Simulation summary

## Sc2MnIr2Sn (P-3m1)
HSE06 results
computed E_gap: 0.00 eV

## rhombohedral Y2In2GaN5 (R-3m)
TPSS results
mh* (harmonic average over directions): 0.662 mₑ

## tetragonal Rb2K2OBr2 (I4/mmm)
BLYP+D3 results
arithmetic mean of the Voigt and Reuss shear moduli: 9.69 GPa
Hill Young's modulus EH: 24.65 GPa
second-order elastic constant C11: 36.04 GPa
second-order elastic constant C12: 10.64 GPa
second-order elastic constant C13: 8.88 GPa

## trigonal YZr2N3 (P-3m1)
PBEsol results
B0: 235 GPa

## monoclinic Mg2CuAgAl2 (C2/m)
WC results
near-Fermi-level density of states (DOS, window half-width ≈ 0.4 eV): 0.270 states/eV per atom

## Rb3K3Hg3TeSe2 (Imm2)
r2SCAN results
ω_max(Γ) of the simulation cell: 119.1 cm^-1
mixing enthalpy with respect to F-43m RbKHgTe and F-43m RbKHgSe: -0.257 meV/atom

## γ-gallium selenide (R3m)
LDA results
computed lowest direct band-gap energy E_dir: 0.740 eV
experiment: band gap 2.1 eV (Photoluminescence)

## hexagonal YAuIn (P-62m)
AM05 results
computed E_gap: 0.00 eV

## Nb3Rh (Pm-3n)
PBEsol results
near-Fermi-level density of states (DOS, window half-width ≈ 0.2 eV): 0.786 states/eV per atom
arithmetic mean of the Voigt and Reuss shear moduli: 92.40 GPa
Hill Young's modulus EH: 243.2 GPa
second-order elastic constant C11: 407.9 GPa
second-order elastic constant C12: 126.4 GPa
second-order elastic constant C44: 69.27 GPa

## tetragonal Sc4HfNbCo6 (I4/mmm)
SevenNet-0 (machine-learned potential) results
enthalpy of formation: -0.38 eV per atom

## trigonal Ta2NbSi3C6 (P3m1)
MACE-MPA-0 (machine-learned potential) results
enthalpy of formation: -0.02 eV per atom

## rhombohedral In5N2P2As (R3m), biaxially strained by +1.6% in the (0001) plane
PBEsol results
computed E_gap: 0.00 eV

## tetragonal WRu2Ni (I4/mmm)
LDA results
volume: 13.0 Å³ per atom

## cubic WMnFeAl (F-43m)
HSE06 results
volume: 12.1 Å³ per atom

## RbKS6 (C2/m)
r2SCAN results
near-Fermi-level density of states (DOS, window half-width ≈ 0.2 eV): 1.018 states/eV per atom

## tetragonal Lu3ScS4F4 (I4mm)
PBEsol results
polycrystalline longitudinal sound velocity: 5.285 km s⁻¹
transverse wave speed cT in a polycrystalline solid: 2.922 km s⁻¹
Debye temperature from elastic constants: 396.7 K

## tetragonal In4AsPBi2 (I-4), biaxially strained by +1.5% in the (001) plane
PET-MAD-S 1.6 (machine-learned potential) results
remark: without LO-TO splitting
maximum zone-center phonon frequency (no LO-TO splitting): 282 cm^-1

## hexagonal MoN2 (molybdenum dinitride) (P-6m2), under an applied pressure of 8 GPa
r2SCAN results
lattice parameter a: 2.883 Å
c lattice constant: 3.865 Å
density ρ: 7.401 g/cc
average nearest-neighbor distance ⟨dNN⟩: 1.615 Å
smallest first-neighbour distance of molybdenum: 2.075 Å
longest Mo bond length in the first coordination shell: 2.075 Å

## tetragonal Bi2ScInO (P4/mmm)
MACE-MPA-0 (machine-learned potential) results
volume: 24.8 Å³ per atom

## trigonal Mg3Cd3S5Se (P3m1)
PBEsol results
B0: 57 GPa

## monoclinic BaAgBiTe3 (P21/m)
r2SCAN results
conduction-band effective mass: 0.25 mₑ

## monoclinic Zn3SSeTe (Cm)
LDA results
volume: 22.4 Å³ per atom

## hexagonal VCrIr3Mn3 (P-6m2)
PBEsol results
B0: 323 GPa

## monoclinic Ba2Sr2CaO5 (Cm)
PBEsol results
volume: 17.7 Å³ per atom

## rhombohedral BaSrTe2 (R-3m)
PBEsol results
remark: without LO-TO splitting
maximum zone-center phonon frequency (no LO-TO splitting): 134 cm^-1

## orthorhombic Cu2ZnSnS2Se2 (Fmm2)
HSE06 results
computed lowest direct band-gap energy E_dir: 0.840 eV

## SrPt3Si2 (P6/mmm)
revTPSS results
volume: 17.3 Å³ per atom

## trigonal Hg3SSe2 (P3m1), under an applied pressure of 2 GPa
r2SCAN+D4 results
computed E_gap: 0.00 eV

## tetragonal AgInSn (P42/mmc)
HSE06 results
computed E_gap: 0.00 eV

## tetragonal SrMg2H6 (P4/mmm)
r2SCAN results
remark: without LO-TO splitting
maximum zone-center phonon frequency (no LO-TO splitting): 1784 cm^-1

## Ta2VC (P63/mmc)
r2SCAN results
near-Fermi-level density of states (DOS, window half-width ≈ 0.2 eV): 0.974 states/eV per atom

## tetragonal Ag2ScBO4 (I-4), applied [100]–[001] shear of +1.2%
HSE06 results
computed lowest direct band-gap energy E_dir: 2.940 eV